monoclinic Al2Se2S (space group Cm) by HSE06+D3(BJ) => calculated band gap 2.89 eV
monoclinic Nb2Ta (space group C2/m), uniaxial strain ∥ [100]: +1% by HSE06 => calculated band gap 0.00 eV
rhombohedral MgZr2N (space group R3m) by LDA => calculated band gap 0.00 eV
rhombohedral magnesium telluride (MgTe) (space group R-3m) by r2SCAN+rVV10 => calculated band gap 2.46 eV [experiment: MgTe (phase not stated): band gap 3.49 eV]
trigonal Rb2LiAlF6 (space group P-3m1), -2% biaxial strain parallel to (11-20) by DD-PBE0+SOC => calculated band gap 13.24 eV
tetradymite (Bi2Te2S) (space group R-3m) by rVV10 => calculated band gap 0.15 eV [experiment: band gap 0.22 eV (polycrystal, from the Seebeck coefficient against temperature)]
Hf2CSn MAX phase, strained +6.75% in shear between [1-100] and [0001] by optB88-vdW => calculated band gap 0.00 eV
orthorhombic Sr2NiP (space group Amm2) by r2SCAN => calculated band gap 0.00 eV
Mo2P3 (space group P-6m2) by GW (G0W0 from PBEsol) => calculated band gap 0.00 eV
tetragonal FeRh2In (space group P4/mmm), -4.5% [100] uniaxial strain, lateral dimensions fixed by r2SCAN+rVV10 => calculated band gap 0.00 eV
monoclinic vanadium tetraphosphide (VP4) (space group C2/c) by HISS => calculated band gap 0.00 eV
trigonal TiVSeTe3 (space group P3m1) by SOGGA => calculated band gap 0.00 eV
orthorhombic Ta2NbVS8 (space group Pmm2) by r2SCAN+rVV10 => calculated band gap 0.00 eV
CsLiTeCl6 (space group P312), at 8 GPa by LDA => calculated band gap 1.82 eV
Li4AgCl5 (space group R3m), -2% uniaxial strain along [1-100] by HSE12s => calculated band gap 4.39 eV
tetragonal TiPt2Ni (space group P4/mmm) by SCAN => calculated band gap 0.00 eV
rhombohedral magnesium carbodiimide (MgCN2) (space group R-3m), uniaxial strain ∥ [0001]: +1% by GLLB-SC => calculated band gap 6.13 eV
cubic IrSbTe (space group P2_13) by M11 => calculated band gap 5.62 eV
rhombohedral In2Ga2S3Se (space group R3m), +2% biaxial strain parallel to (0001) by HSE06+D3(BJ) => calculated band gap 1.30 eV
tetragonal SrAgPdGe2 (space group I-4m2) by r2SCAN => calculated band gap 0.00 eV
monoclinic AlSnGe2C3N (space group Pm) by HISS => calculated band gap 2.66 eV
tetragonal MgRhNi2C (space group P4/mmm) by HSE06 => calculated band gap 0.00 eV
monoclinic HgTl2PbCl4 (space group C2/m) by QSGW => calculated band gap 3.63 eV
IrPtGeSi (space group Pmn21) by optB86b-vdW => calculated band gap 0.00 eV